Simulation summary

crystal & space group & system & method & remark & result & experiment \\
\hline
LiBaP & P6$_3$/mmc, No. 194 & - & DFT (PBEsol) & - & computed smallest direct gap 0.914 eV & - \\
In$_2$C$_3$N$_6$ & C2/m, No. 12 & - & DFT (r2SCAN) & - & elastic Debye temperature 411.5 K & - \\
Ag$_2$MgTeSe$_4$ & Imma, No. 74 & (010) in-plane biaxial strain of -0.5% & SevenNet-0 (machine-learned potential) & - & energy relative to the unstrained cell 0.205 meV/atom; mean in-plane stress, positive in tension -0.280 GPa & - \\
Cd$_3$Sn$_3$S$_2$Te$_4$ & Pm, No. 6 & - & DFT (r2SCAN) & - & density of states within about 0.4 eV of the Fermi level 0.144 states/eV per atom & - \\
NiIr$_5$ & Cmmm, No. 65 & - & DFT (PBEsol) & without LO-TO splitting & top optical phonon 214 cm⁻¹ & - \\
Ta2Cr2AlC3 & P63/mmc & -0.5% biaxial strain in the (0001) plane & DFT (PBEsol) & - & volume 11.2 Å³ per atom & - \\
8H-silicon carbide & - & - & Tersoff (force field) & - & volume 10.4 Å³ per atom & volume 10.34 Å³/atom (8-layer polytype, diffraction) \\
FeMn & R-3m & - & DFT (r2SCAN) & not the ground state; doubtful & volume 10.2 Å³ per atom & - \\
In$_2$AgNaSe$_4$ & Ama2, No. 40 & - & hybrid DFT (HSE06) & doubtful: it includes the strain energy of another functional's geometry & energy relative to the I-4 order 74.62 meV/atom & - \\
ordered InBr$_{0.5}$I$_{0.5}$ & - & nanosheet & PBEsol+D3(BJ)+U & doubtful & electron affinity 5.25 eV & - \\
HfTi$_2$CrN$_4$ & R3m, No. 160 & under 6 GPa & OFR2 & - & density of states within about 0.2 eV of the Fermi level 0.310 states/eV per atom; spin polarisation near the Fermi level -23.07 %; largest spin moment on one atom 2.240 μB & - \\
GaTi$_2$C MAX phase & - & - & MS-PBEl & - & density of states within about 0.2 eV of the Fermi level 0.336 states/eV per atom & - \\
MoWSSe$_3$ & Pm, No. 6 & - & r2SCAN+D3(BJ) & - & volume 19.9 Å³ per atom & - \\
Ni$_4$RhFe & Amm2, No. 38 & - & DFT (PBEsol) & - & volume 11.2 Å³ per atom & - \\
Sc2Cu9Ga & P4/mmm & - & DFT (r2SCAN) & - & volume 13.5 Å³ per atom & - \\
Ta3Sn & Pm-3n & at 6 GPa & DFT (r2SCAN) & - & volume 18.1 Å³ per atom & Ta3Sn (Pm-3n) at ambient pressure: volume 18.36 Å³/atom (diffraction) \\
Ru$_2$SrGeAs & Cm, No. 8 & - & vdW-DF3-opt1 & - & computed band gap 0.00 eV & - \\
monoclinic strontium aluminate & - & (100) in-plane biaxial strain of -1% & rigid-ion Morse (force field) & - & volume 13.1 Å³ per atom & unstrained SrAl2O4 (P21): volume 13.71 Å³/atom (diffraction) \\
HgZn$_5$Se$_3$Te$_3$ & P3m1, No. 156 & +2.25% [11$\bar{2}$0]/[1$\bar{1}$00] shear strain & N12 & - & computed smallest direct gap 0.254 eV & - \\
FeGe$_2$F$_6$ & P$\bar{1}$, No. 2 & (001) in-plane biaxial strain of -1% & r2SCAN+rVV10 & - & largest spin moment on one atom 3.710 μB & - \\
YbTlSe$_2$ & P6$_3$/mmc, No. 194 & - & DFT (r2SCAN) & - & volume 28.1 Å³ per atom & - \\
Co2Pd3Fe4 & C2/m & - & PET-OMat-S (machine-learned potential) & - & bulk modulus 139 GPa & - \\
Hf$_4$Sb$_2$AsP & P$\bar{3}$m1, No. 164 & - & SevenNet-0 (machine-learned potential) & without LO-TO splitting & top optical phonon 324 cm⁻¹ & - \\
Hf$_4$BP$_3$ & Pm$\bar{3}$m, No. 221 & - & AM05 & - & Poisson's ratio (Hill average) 0.256; longitudinal speed of sound in a polycrystal 5.380 km/s; transverse speed of sound in a polycrystal 3.082 km/s; elastic Debye temperature 400.6 K & - \\
FeGa & Pm-3m & - & DFT (PBEsol) & - & density 8.802 g/cm³; mean distance to the nearest neighbour 2.487 Å; lattice constant a 2.872 Å; mean distance from the Ga site to its 2 nearest neighbours 2.487 Å & - \\
Zn$_7$Cu & R$\bar{3}$m, No. 166 & - & SevenNet-0 (machine-learned potential) & - & volume 14.3 Å³ per atom & - \\
ZrIrSi & Pnma & - & hybrid DFT (HSE06) & - & density of states within about 0.4 eV of the Fermi level 0.420 states/eV per atom & - \\
CuC2N3 & Cmcm & +1% uniaxial strain along [001] & HSE06+D3 & - & computed band gap 3.89 eV & - \\
Y$_4$Sb$_3$Bi & Fmmm, No. 69 & - & DFT (PBEsol) & - & volume 29.1 Å³ per atom & - \\
InAuZr & P$\bar{4}$3m, No. 215 & - & PET-OMAD-S (machine-learned potential) & - & energy of formation -0.28 eV per atom & - \\
Zn$_6$W & Fm$\bar{3}$m, No. 225 & - & optB88-vdW & - & density of states within about 0.2 eV of the Fermi level 0.556 states/eV per atom; shear modulus (Hill average) 62.33 GPa; Young's modulus (Hill average) 158.2 GPa; elastic constant C11 167.6 GPa; elastic constant C12 87.15 GPa; elastic constant C44 83.58 GPa & - \\
SrCaSnPbTe4 & P2/m & +3% uniaxial strain along [010], other dimensions held & MVS & - & mean electron mass 0.28 electron masses & - \\